First-principles data

cubic BN (boron nitride) in No. 216, +1.5% [110]/[001] shear strain; HSE06; theoretical direct band gap: 10.38 eV; strain energy per atom: 1.965 meV per atom; shear stress: 7.217 GPa [expt.: BN (hexagonal layered, P63/mmc): smallest direct gap = 6.36 eV (film, 300 K, photocurrent excitation spectroscopy)]
rhombohedral MnRu$_{2}$Sb in No. 166; rev-vdW-DF2; density of states N(E) averaged over approximately E$_{F}$ ± 0.4 eV: 0.575 states/eV per atom; highest spin moment of any atom: 3.447 Bohr magnetons [expt.: MnRu2Sb (Fm-3m): ordered moment = 4.4 μB (for Mn, neutron diffraction)]
TiNb2Al2 in P4/mbm, on the lattice of TiMo2Al2; HSEsol+SOC; density of states N(E) averaged over approximately E$_{F}$ ± 0.2 eV: 0.516 states/eV per atom
orthorhombic Re$_{5}$Ga in No. 65, at the lattice parameters of Mn$_{5}$Ga; MACE-MPA-0 (machine-learned potential) (remark: doubtful: it relaxed to a cell whose proportions differ from the given one's by over 8%; without LO-TO splitting); ω$_{max}$(Γ): 351 1/cm
YCoAl5 in P4/mmm; AM05; density of states N(E) averaged over approximately E$_{F}$ ± 0.2 eV: 0.277 states/eV per atom
Mg4Bi in P-3m1; PET-OMat-S (machine-learned potential); lowest zone-center optical phonon frequency (negative if imaginary): 42.64 1/cm
PbFCl-type zirconium oxide sulfide; HSE06; average volume per atom: 14 Å^3/atom [expt.: ZrOS (P213): volume = 15.40 Å³/atom (diffraction)]
AuCu2AsTe4 in I-42m; PBEsol; lowest zone-center optical phonon frequency (negative if imaginary): 37.49 1/cm
hexagonal BaMgOPo in No. 186; PET-MAD-S 1.6 (machine-learned potential) (remark: without LO-TO splitting); ω$_{max}$(Γ): 617 1/cm
trigonal Hf$_{2}$SnS$_{3}$Se$_{3}$ in No. 156; LDA (remark: doubtful: the gap is so narrow that the bands may be crossed or inverted); theoretical direct band gap: 0.874 eV
tetragonal EuZn$_{3}$In in No. 107; HSE06; lowest zone-center optical phonon frequency (negative if imaginary): 40.03 1/cm
orthorhombic InB$_{4}$P$_{3}$As$_{2}$ in No. 44; PET-OMAD-S (machine-learned potential); lowest zone-center optical phonon frequency (negative if imaginary): 76.78 1/cm
monoclinic Sr$_{3}$Al$_{2}$As$_{3}$P in No. 5, uniaxial [100] strain of +2.4%; PET-OMat-S (machine-learned potential); average volume per atom: 27 Å^3/atom
tetragonal CaRhSn$_{5}$ in No. 123; PBEsol; single-crystal elastic constant C33: 94.31 GPa; single-crystal elastic constant C44: 22.70 GPa; polycrystalline Poisson's ratio ν (Hill average): 0.336; polycrystalline longitudinal sound velocity: 3.715 km s⁻¹; S-wave velocity of the polycrystalline material: 1.847 km s⁻¹; elastic Debye temperature θ$_{D}$: 214.9 K
monoclinic SrZrO$_{3}$ (strontium zirconium oxide) in No. 11; MACE-MPA-0 (machine-learned potential); E$_{form}$: -3.3 eV/atom [expt.: SrZrO3 (Pnma): formation enthalpy = -1767.3 kJ/mol (298 K)]
211 MAX phase Ta$_{2}$AlC, -2.4% isotropic strain within the (10$\bar{1}$0) plane; r2SCAN; density of states N(E) averaged over approximately E$_{F}$ ± 0.2 eV: 0.292 states/eV per atom; strain energy per atom: 21.15 meV per atom; avg. in-plane stress (+ = tension): -10.24 GPa
orthorhombic CaZn$_{2}$GaAl in No. 22; HSE06; average volume per atom: 19 Å^3/atom
orthorhombic Ga$_{3}$PAs$_{2}$ in No. 36, at the lattice parameters of Al$_{3}$PAs$_{2}$; HSE06; theoretical direct band gap: 1.665 eV
NaZnAsO4 in I-4; r2SCAN+D4; theoretical direct band gap: 3.897 eV
corundum-type V2O3 in R-3c; LDA (remark: doubtful: it includes the strain energy of another functional's geometry); E$_{form}$: -2.6 eV/atom [expt.: formation enthalpy = -290 kcal/mol (298 K)]
trigonal YBiO$_{2}$S in No. 156; PBEsol (remark: without LO-TO splitting); ω$_{max}$(Γ): 439 1/cm
kesterite-type copper manganese tin sulfide; r2SCAN (remark: not the ground state); highest spin moment of any atom: 4.236 Bohr magnetons [expt.: Cu2MnSnS4 (I-42m): ordered moment = 4.28 μB (for Mn, at 2 K, by neutron diffraction, on a single crystal)]
monoclinic In$_{3}$Al$_{3}$P$_{5}$As in No. 8; PBEsol; lowest zone-center optical phonon frequency (negative if imaginary): 53.87 1/cm
orthorhombic Pb$_{2}$Sn$_{2}$SSe$_{3}$ in No. 25, uniaxial [010] strain of -1.5%; PBEsol; average volume per atom: 26 Å^3/atom
TiMo3Si2C6 in P3m1, +0.75% uniaxial strain along [0001]; r2SCAN-L; average volume per atom: 12 Å^3/atom
tetragonal CaNbNO$_{2}$ in No. 108; HSE06; ρ: 4.801 g/cm³; average nearest-neighbour interatomic distance: 2.012 angstrom; a: 5.427 angstrom; lattice parameter c: 8.408 angstrom; average distance from the Ca site to its 8 nearest neighbors: 2.619 angstrom
hexagonal GeSe$_{2}$ (germanium(IV) selenide) in No. 186, -1.5% isotropic strain within the (0001) plane; rVV10; lowest zone-center optical phonon frequency (negative if imaginary): 24.05 1/cm
orthorhombic AgHS in No. 39, -0.75% isotropic strain within the (100) plane; rVV10; lowest zone-center optical phonon frequency (negative if imaginary): 48.25 1/cm
orthorhombic TiSiO$_{4}$ (titanium orthosilicate) in No. 65, under 10 GPa pressure; HSE06; theoretical VBM–CBM gap: 2.7 eV
Sc4Ta4Sn3Ge in I4mm; r2SCAN; lowest zone-center optical phonon frequency (negative if imaginary): 68.00 1/cm
V2CIn in P63/mmc; HSE06; theoretical VBM–CBM gap: 0.0 eV
orthorhombic FeRu$_{3}$Ga$_{12}$ in No. 38; HSE06; theoretical VBM–CBM gap: 0.8 eV